Simulation summary

At the PET-MAD-S 1.6 (machine-learned potential) level, TaVCSi (#160) (+1% [0001] uniaxial strain) shows a volume of 12.7 Å^3/atom.
According to r²SCAN, Cs-I has a volume of 122.0 Å^3/atom. As measured, Cs (Im-3m) has a volume of 111.66 Å³/atom (78 K, diffraction).
According to GGA-PBEsol, CaCl2-type CaBr2 (+0.5% [010] uniaxial strain) has a volume of 32.0 Å^3/atom. In the lab, unstrained CaBr2 (Pnnm) shows a volume of 32.74 Å³/atom (diffraction).
At the r²SCAN level, AgInSn2 (P-6m2) (-2% uniaxial strain along [11-20]) shows a volume of 26.0 Å^3/atom.
According to r²SCAN, CdVO3 (Cmmm) has a volume of 16.2 Å^3/atom. Experimentally, CdVO3 (Pnma) has a volume of 13.39 Å³/atom (diffraction).
At the PET-MAD-S 1.6+D3(BJ) (machine-learned potential) level, Zn5MgS6 (#8) (+3% [001] uniaxial strain) shows a volume of 20.0 Å^3/atom.
At the GGA-PBE level, CsCl-type AuLi shows a volume of 15.3 Å^3/atom.
At the GGA-PBE level, FeMoTi2 (#10) (+2% [001] uniaxial strain) shows a volume of 14.7 Å^3/atom.